Calculated properties

CdPbAs2 [P-4m2] was studied in TASK, where its density of states within about 0.2 eV of the Fermi energy equals 0.086 states/eV per atom.
Bi5SbWO12 [P1, no. 1] (under biaxial strain of +3% in the (010) plane) was studied in DFT-PBEsol, where its energy relative to the unstrained structure equals 10.21 meV atom⁻¹ and its direction-averaged in-plane stress σ_ip (positive for tension) equals 3.334 GPa.
CsTlO2 [R-3m, no. 166] (under biaxial strain of -0.75% in the (0001) plane) was studied in DFT-PBEsol, where its calculated direct gap E_g,dir equals 1.312 eV.
InAlO3 [R3m, no. 160] (under biaxial strain of -3.6% in the (11-20) plane) was studied in DFT (r2SCAN), where its calculated direct gap E_g,dir equals 3.340 eV.
Within MS0, SnGe [P-6m2] (-0.75% uniaxial strain along [0001]) is found to have a density of states within about 0.2 eV of the Fermi energy of 0.033 states/eV per atom.
Within DD-r2SCANH, NbVO5 [Pmn2_1, no. 31] is found to have a calculated energy gap of 3.8 eV.
Within PET-OMAD-S (machine-learned potential), AlB4P4Sb [I-4, no. 82] (remark: without LO-TO splitting) is found to have a highest-frequency Γ mode without LO–TO splitting of 725 cm⁻¹.
Ba6MoWO12 [R-3, no. 148] was studied in DFT (r2SCAN), where its largest normal-mode wavenumber at the simulation cell's Brillouin-zone center equals 767.4 cm⁻¹ and its mixing energy relative to Ba3MoO6 and Ba3WO6 in the R-3 structure equals 0.798 meV atom⁻¹.
TaZr2TiN4 [Pmm2, no. 25] was studied in mBEEF, where its density of states within about 0.2 eV of the Fermi energy equals 0.363 states/eV per atom.
KLiCu2Br4 [I222, no. 23] (uniaxially strained by +0.5% along [010]) was studied in HISS, where its V/N equals 29 Å³ per atom.
CdRhF6 [R-3, no. 148] was studied in SevenNet-l3i5 (machine-learned potential), where its lowest optical phonon frequency at Γ (imaginary shown as negative) equals 109.0 cm⁻¹.
Within DFT (r2SCAN), BaCoPtP2 [I-4m2] is found to have a lowest optical phonon frequency at Γ (imaginary shown as negative) of 77.51 cm⁻¹.
Within DFT (LDA), KHf2N3 [P-3m1, no. 164] (remark: doubtful: it includes the strain energy of another functional's geometry) is found to have a formation energy per atom of -2.0 eV per atom.
Within MACE-MPA-0 (machine-learned potential), Y4ZrSc3P4 [C2/m] is found to have a formation energy per atom of -1.1 eV per atom.
Within DFT (r2SCAN), Al7As2Sb5 [R3m] is found to have a formation energy per atom of -0.3 eV per atom.
Sc3HfSn2C2 [P3m1, no. 156] was studied in DFT-PBEsol, where its lowest optical phonon frequency at Γ (imaginary shown as negative) equals 59.84 cm⁻¹, its ρ_ab (phonon-limited, 300 K) equals 13.46 micro-ohm cm, its ρ_c (phonon-limited, 300 K) equals 278.1 micro-ohm cm, its EPC constant λ equals 0.278 and its electron MFP at 300 K equals 9.617 nm.
Within DFT-PBEsol, LiAuCl2 [I-42d, no. 122] (remark: doubtful) is found to have a direction-averaged optical dielectric constant of 4.048 and a n_∞ (orientational average) of 2.012.
rock-salt AlP [Fm-3m] was studied in hybrid DFT (HSE06), where its density of states within about 0.2 eV of the Fermi energy equals 0.246 states/eV per atom and its mean carrier speed at the Fermi energy equals 6.892 10⁵ m/s.
Sn6SiO8 [F-43m, no. 216] was studied in MS1, where its calculated energy gap equals 1.6 eV.
kesterite Ag2ZnSiS4 was studied in DFT (r2SCAN), where its V/N equals 21 Å³ per atom.
Within AM05, RbNaMgO2 [C2/c, no. 15] (under biaxial strain of +1.5% in the (001) plane) is found to have a V/N of 17 Å³ per atom.
Within PET-OMat-S (machine-learned potential), Mn2InB2 [Cmmm, no. 65] is found to have a θ_D^el of 436.8 K.
Cd3Zn2Se2Te3 [R3m, no. 160] (under biaxial strain of -1.5% in the (0001) plane) was studied in DFT-PBEsol, where its lowest optical phonon frequency at Γ (imaginary shown as negative) equals 23.36 cm⁻¹.
Within hybrid DFT (HSE06), CdAlPSe [R3m] (on the lattice of ZnAlPSe) is found to have a lowest optical phonon frequency at Γ (imaginary shown as negative) of 43.93 cm⁻¹.
thortveitite (Sc2Si2O7) [C2/m] (-3% biaxial strain in the (100) plane) was studied in DFT (r2SCAN), where its maximum first-shell bond length around oxygen equals 1.618 Å and its strain component in the direction normal to (100) equals 2.475 %.
β-InSe (uniaxially strained by -1% along [11-20]) was studied in RS-DDH, where its calculated energy gap equals 1.3 eV. When unstrained InSe (P63/mmc) is measured, the band gap is 1.34 eV (12 K, photoluminescence).
Within DFT-PBEsol, ZrHf2Ru3 [P4/mmm, no. 123] is found to have a density of states within about 0.2 eV of the Fermi energy of 0.253 states/eV per atom, a G_H of 96.06 GPa, a Hill-averaged Young's modulus of 249.7 GPa, an elastic constant C11 of 379.2 GPa, an elastic constant C12 of 118.9 GPa and an elastic constant C13 of 122.6 GPa.
Mg3Zn4Se7 [R3, no. 146] was studied in DFT-PBEsol, where its m_e* equals 0.13 m0.
Within MACE-MPA-0 (machine-learned potential), Sr2Cd2SiGe [P4mm, no. 99] is found to have a G_H of 23.18 GPa, a Hill-averaged Young's modulus of 59.10 GPa, an elastic constant C11 of 78.13 GPa, an elastic constant C12 of 26.57 GPa, an elastic constant C13 of 28.92 GPa and an elastic constant C33 of 68.86 GPa.
Within PET-OMAD-S (machine-learned potential), AlGe [Cmc2_1, no. 36] is found to have a formation energy per atom of 0.1 eV per atom.
PtF2Br2 [Cmmm] was studied in r2SCAN+D3(BJ), where its m_e* equals 0.64 m0.
Within DFT (r2SCAN), Ir2CuSn [Fm-3m] is found to have a V/N of 15 Å³ per atom.